Calculations on NaSr$_{2}$LaSe$_{4}$ (space group P2/m, monoclinic) with MS1 yield a computed smallest direct gap of 1.983 eV.
With DFT-HSE06, we obtain for Te2SeSO8 (space group Cm) (+3% biaxial strain in the (010) plane) a computed smallest direct gap of 4.463 eV.
With HSE06+D3(BJ), we obtain for Cu$_{2}$SnCl$_{6}$ (space group R3, rhombohedral) a computed smallest direct gap of 2.418 eV.
With HSEsol, we obtain for ScNbO4 (space group C2/m) a computed smallest direct gap of 5.242 eV. When ScNbO4 (monoclinic wolframite-type, P2/c) is measured, the band gap is 4.8 eV (powder, UV-vis diffuse reflectance).
Calculations on Cd3Se2Te (space group P3m1) (+3% biaxial strain in the (0001) plane) with DFT-HSE06 yield a computed smallest direct gap of 1.047 eV, a ΔE vs. the undeformed cell of 13.19 meV atom⁻¹ and a direction-averaged in-plane stress σ$_{ip}$ (positive for tension) of 2.201 GPa.
Calculations on Al$_{4}$PAsSb$_{2}$ (space group R3m, rhombohedral) with DFT-HSE06 yield a computed smallest direct gap of 1.189 eV.
Calculations on Ga$_{3}$AlP$_{3}$Sb (space group Amm2, orthorhombic) with TASK yield a computed smallest direct gap of 0.968 eV.
With DFT-PBEsol, we obtain for Al$_{5}$PAs$_{2}$Sb$_{2}$ (space group Imm2, orthorhombic) a computed smallest direct gap of 0.854 eV.
Calculations on Sr2AlO3H (space group I4mm) (-3% biaxial strain in the (110) plane) with DFT-r2SCAN yield a computed smallest direct gap of 4.976 eV.
With CAM-B3LYP+SOC, we obtain for LiInSe2 (space group I-42d) (on the lattice of LiGaSe2) a computed smallest direct gap of 5.234 eV. Experiment gives unstrained LiInSe2 (Pna21) a band gap of 2.86 eV.
Calculations on Mg5ZnO6 (space group P-6m2) with DFT-r2SCAN yield a computed smallest direct gap of 3.484 eV.
With DFT-HSE06, we obtain for Ca2As2O7 (space group C2/m) (on the lattice of Ca2Ta2O7) a computed smallest direct gap of 4.964 eV.
Calculations on Sr4SnTe5 (space group I4/mmm) (-1.5% uniaxial strain along [001]) with evGW0@PBEsol yield a computed smallest direct gap of 1.285 eV.
With CAM-B3LYP, we obtain for Sr$_{3}$Ag$_{2}$Mg$_{2}$P$_{4}$ (space group P-3m1, trigonal) ((10-10) biaxial strain, ε$_{∥}$ = +2%, ε$_{⊥}$ = 0) a computed smallest direct gap of 3.555 eV, a ΔE vs. the undeformed cell of 7.199 meV atom⁻¹ and a direction-averaged in-plane stress σ$_{ip}$ (positive for tension) of 2.578 GPa.
With HSEsol, we obtain for CaO2 (space group Cmcm) a computed smallest direct gap of 4.953 eV.
With DFT-HSE06, we obtain for KAuSi$_{2}$ (space group P4/mmm, tetragonal) a computed smallest direct gap of 0.934 eV and a directionally averaged hole effective mass (harmonic mean) of 0.516 m_0.
Calculations on P (elemental phosphorus) (space group Amm2, orthorhombic) ((001) biaxial strain, ε = -1%) with HSE06+D3(BJ) yield a computed smallest direct gap of 1.736 eV. In experiments on unstrained P (black phosphorus (orthorhombic), Cmce), the band gap is 0.33 eV (4.4 K, scanning tunneling spectroscopy).
With evGW0@r²SCAN, we obtain for Na$_{2}$MgHgF$_{6}$ (space group R3, rhombohedral) (uniaxial strain ε = -1% along [1-100]) a computed smallest direct gap of 7.161 eV.
Calculations on Nowotny–Juza lithium zinc phosphide with DFT-PBEsol yield a computed smallest direct gap of 1.642 eV.
Calculations on GaAlSSe2 (space group Cc) (-4.5% biaxial strain in the (001) plane) with PBE0-1/3 yield a computed smallest direct gap of 4.512 eV, a ΔE vs. the undeformed cell of 29.63 meV atom⁻¹ and a direction-averaged in-plane stress σ$_{ip}$ (positive for tension) of -4.989 GPa.
Calculations on TiAuIn (space group F-43m, cubic) ((001) biaxial strain, ε = +2%) with r²SCAN0 yield a computed smallest direct gap of 1.756 eV.
Calculations on In$_{2}$ZrBr$_{6}$ (space group P-3m1, trigonal) with DFT-HSE06 yield a computed smallest direct gap of 3.243 eV.
With HISS, we obtain for InAl$_{5}$As$_{3}$Bi$_{3}$ (space group P3m1, trigonal) a computed smallest direct gap of 0.594 eV and a directionally averaged hole effective mass (harmonic mean) of 0.153 m_0.
Calculations on ZrW$_{2}$O$_{8}$ (zirconium tungstate) (space group C2/m, monoclinic) with DFT-HSE06 yield a computed smallest direct gap of 4.926 eV. In the lab, ZrW2O8 (P213) shows a band gap of 4.0 eV (powder).